At the DFT-r2SCAN level, MoO5V (Pnma, #62) shows a bulk modulus B of 82 GPa.

According to r2SCAN+rVV10, CdFHO (P63mc, #186) has a bulk modulus B of 53 GPa.

According to r2SCAN+rVV10, AlB2-type B2Mn (P6/mmm, #191) has a bulk modulus B of 201 GPa. As measured, it has a bulk modulus of 169.9 GPa (powder, X-ray diffraction in a diamond anvil cell).

According to DFT-r2SCAN, CaNi2O2 (P-3m1, #164) has a bulk modulus B of 131 GPa.

According to DFT-r2SCAN, AlBiO6Sr2 (P21/c, #14) has a bulk modulus B of 153 GPa.

According to DFT-r2SCAN, Ba2PtSe (R-3m, #166) has a bulk modulus B of 39 GPa.

According to DFT-PBEsol, GaNi8Rh (Cmmm, #65) has a bulk modulus B of 223 GPa.

At the r2SCAN+rVV10 level, Ge2Li8Se7Te (P21/m, #11) shows a bulk modulus B of 30 GPa.